DFT (r2SCAN) gives InMg2AgS4 in I-42m a bulk modulus of 59 GPa.
DFT (r2SCAN) gives CaLaNi4Si2 in P-6m2 a bulk modulus of 98 GPa.
DFT (r2SCAN) gives Rh4InSe8 in F-43m a bulk modulus of 65 GPa.
DFT (r2SCAN) predicts that Al2Ni4Y2Ca in C2/m has a bulk modulus of 91 GPa.
DFT (r2SCAN) predicts that ZnIr2Ta in I4/mmm has a bulk modulus of 274 GPa.
r²SCAN+rVV10 gives C18H10F2N2O4 in P-1 a bulk modulus of 13 GPa.
DFT (r2SCAN) gives FeCo3 in Fm-3m a bulk modulus of 204 GPa.
DFT (r2SCAN) gives CuMg2Ca2P3 in P6_3/mmc a bulk modulus of 68 GPa.
DFT (r2SCAN) predicts that Pd6Ca5Ge6 in Im-3m has a bulk modulus of 80 GPa.
DFT (r2SCAN) predicts that V2RuN in P63/mmc has a bulk modulus of 289 GPa.
DFT (r2SCAN) predicts that Ca2LaPdPt2Sn3 in Amm2 has a bulk modulus of 88 GPa.
DFT (r2SCAN) gives Ga2Rh4NiSc in P4/mmm a bulk modulus of 199 GPa.
DFT (r2SCAN) gives Al2InRh2NiHf3 in Amm2 a bulk modulus of 158 GPa.
DFT (r2SCAN) predicts that strontium diazenide (SrN2) in I4/mmm has a bulk modulus of 75 GPa. As measured, SrN2 (I4/mmm) has a bulk modulus of 78 GPa (298 K, synchrotron powder XRD in a diamond-anvil cell).
DFT (r2SCAN) predicts that Zn2Rh3Mo in P4/mmm has a bulk modulus of 222 GPa.
DFT (r2SCAN) gives Mg4Sc5 in I4/mmm a bulk modulus of 48 GPa.
r²SCAN+rVV10 predicts that AmIF in P4/nmm has a bulk modulus of 26 GPa.
r²SCAN+U predicts that Fe2OF3 in Imma has a bulk modulus of 132 GPa.
r²SCAN+U predicts that Ni3(SeO3)3·H2O in P-1 has a bulk modulus of 47 GPa.
r²SCAN+rVV10 predicts that C14H8CdN4O4 in P21/c has a bulk modulus of 36 GPa.
DFT (r2SCAN) predicts that orthorhombic lanthanum rhodate has a bulk modulus of 191 GPa.
r²SCAN+rVV10 gives La2MgN in R3m a bulk modulus of 44 GPa.
r²SCAN+U predicts that Co2Na4Rb2O5 in P4_2/mnm has a bulk modulus of 47 GPa.
DFT (r2SCAN) gives Sr2MgAu in Amm2 a bulk modulus of 27 GPa.